Task: estimate the EAM (force field) result for orthorhombic Fe5Pt4Pd (Pmmm, no. 47) (under an applied pressure of 4 GPa).
Answer: average volume per atom 12.7 A^3/atom

Q: What does PET-OMat-S (machine-learned potential) give for tetragonal Co5Cu4 (I4/mmm, no. 139) (remark: without LO-TO splitting)?
A: The highest-frequency Γ mode without LO–TO splitting is 250 1/cm.

Q: What does MACE-MPA-0 (machine-learned potential) give for moganite (SiO2) (C2/c)?
A: The average volume per atom is 13.8 A^3/atom.
Measurements on SiO2 (C2/c) find a volume of 12.67 Å³/atom (298 K, diffraction).

Q: What does hybrid DFT (HSE06) give for Na2TlNbO4 (I-42m)?
A: The average volume per atom is 17.0 A^3/atom.

Task: estimate the SevenNet-0 (machine-learned potential) result for trigonal In5BP3Sb3 (P3m1, no. 156).
Answer: average volume per atom 28.2 A^3/atom

Task: estimate the TASK result for 2H-strontium nickelate (under an applied pressure of 6 GPa).
Answer: hole effective mass m_h* harmonically averaged over directions 3.528 mₑ

Task: estimate the TPSS result for Sc3Ga2Al3P8 (Cmm2) (-1.6% biaxial strain in the (001) plane).
Answer: average electron effective mass 0.36 mₑ

Task: estimate the hybrid DFT (HSE06) result for tetragonal indium vanadate (InVO4) (I4_1/a, no. 88).
Answer: average volume per atom 11.0 A^3/atom
Experimentally, InVO4 (Cmcm) has a volume of 13.53 Å³/atom (diffraction).